Calculated properties

1. MgS (P42/mnm): HSE06 volume 23.7 Å³/atom; vs observed: MgS (Fm-3m): volume = 17.61 Å³/atom (diffraction)
2. La6Sb2BiAs3 (C2): HSE06 energy of formation -1.61 eV/atom